DFT results

optPBE-vdW run on stannite Cu2HgSnSe4 [I-42m] finished: cell volume per atom = 26.1 A^3/atom [observed: volume 24.25 Å³/atom (diffraction)]
PET-MAD-S 1.6 (machine-learned potential) run on GaIn3P3As [Cm], +2.4% biaxial strain parallel to (001), zero out-of-plane strain finished: lowest zone-centre optic mode frequency (negative when imaginary) = 57.64 cm^-1
PBEsol run on WTaNb [Imma] finished: Debye temperature from elastic wave velocities = 321.4 K
mTASK run on Al3NP2 [P-4m2] finished: electron effective mass = 0.31 m_0